DFT results

[DFT (r2SCAN)] LiMg4RhF12 [I41md]: E_compound − E_competing phases = 18 meV/atom
[DFT (r2SCAN)] Ni5Ir2Al5Si3 [R3m], He_i: binding energy for single-He insertion = -1.42 eV
[hybrid DFT (HSE06)] Si5S2 [P-4m2]: calculated minimum vertical gap between the valence and conduction bands = 0.90 eV
[DFT (r2SCAN)] MnNi2Pt3 [Cmmm]: E_form = -0.35 eV per atom
[DFT (r2SCAN)] K4Ge3Si16B4 [P-43n]: K0 = 87 GPa
[DFT (r2SCAN)] RaPb2TeSe2 [P-3m1]: E_form = -1.12 eV per atom
[r2SCAN+rVV10] KNbO2 [P63/mmc]: K0 = 159 GPa
[DFT (r2SCAN)] TaPt5Al(112) [P4/mmm]: specific surface energy = 1.85 J/m^2
[hybrid DFT (HSE06)] ScAl3C3 [P63/mmc]: calculated minimum vertical gap between the valence and conduction bands = 2.30 eV
[r2SCAN+rVV10] Ag3Ga4Se8 [P-4]: E_form = -0.49 eV per atom
[DFT (r2SCAN)] MgWO4 [P-1]: volume = 13.2 Å3/atom [lab value: MgWO4 (P2/c): volume 11.00 Å³/atom (diffraction)]
[DFT (r2SCAN)] Mg16ReAs7N24 [Pm]: ε∞ (r2SCAN) = 4.63
[r2SCAN+U+rVV10] TlNi2GeO3(AsO4) [R-3]: volume = 12.8 Å3/atom
[DFT (r2SCAN)] K4Li3Tl2Ga3F18(013) [Immm]: specific surface energy = 0.45 J/m^2
[DFT (r2SCAN)] Co5Ni2Pt5(201) [P-1]: work function Φ = 5.04 eV
[DFT (r2SCAN)] Mg2TiO3(10-17) [R3m] (remark: may be polar): specific surface energy = 1.49 J/m^2
[DFT (r2SCAN)] BeAl2SnN4 [Pmn21]: shear modulus = 116 GPa, elastic modulus (E) = 288 GPa
[r2SCAN+rVV10] W7Sb4S14 [P-3]: magnetization M = 0.00 μB/atom
[a search for hops corrected in HSE06 (with a learned potential, which alone relaxed some or all structures)] LiFeO2 [Pnma], ion: Li, by: vacancy, directions: 1: HSE06 migration energy for vacancy-mediated Li diffusion along the most favorable pathway = 0.54 eV
[r2SCAN+rVV10] CsHfZrTi4GaSi9Te2 [Pmmm]: K0 = 97 GPa
[r2SCAN+rVV10] Na2C2O4 [P21/c]: K0 = 47 GPa
[r2SCAN+rVV10] K2Ba9Sn3O4(021) [Cmmm]: specific surface energy = 0.60 J/m^2
[DFT (r2SCAN)] NaNi28Zn22Ga5 [C2/m]: K0 = 163 GPa
[r2SCAN+rVV10] Mg8Hg23TcSe32 [P-42m] (remark: the magnetic order is undecided): magnetization M = 0.00 μB/atom